HSE12+SOC predicts that ZrNb<sub>3</sub>C<sub>2</sub>N<sub>2</sub> (space group P3m1) has a volume of 11.3 Å³/atom.

PBEsol predicts that Cu<sub>2</sub>HgGeSe<sub>3</sub>Te (space group Cm) has a volume of 24.0 Å³/atom.

SOGGA predicts that cubic niobium carbide has a volume of 10.9 Å³/atom. As measured, it has a volume of 11.16 Å³/atom (diffraction).

rigid-ion Morse (force field) gives SrCaTi<sub>2</sub>O<sub>6</sub> (space group Pmc2<sub>1</sub>) a volume of 11.7 Å³/atom.

PBEsol predicts that In<sub>2</sub>Al<sub>3</sub>P<sub>5</sub> (space group I-4m2) has a volume of 22.3 Å³/atom.

MS2 predicts that GaB<sub>2</sub>N<sub>2</sub>P (space group I-4m2) has a volume of 9.7 Å³/atom.

PBEsol gives Ca<sub>2</sub>ZnGa<sub>3</sub>Al<sub>4</sub> (space group P-4m2) a volume of 19.4 Å³/atom.

optB86b-vdW gives Mg<sub>2</sub>Sb<sub>3</sub>As (space group C2) a volume of 28.8 Å³/atom.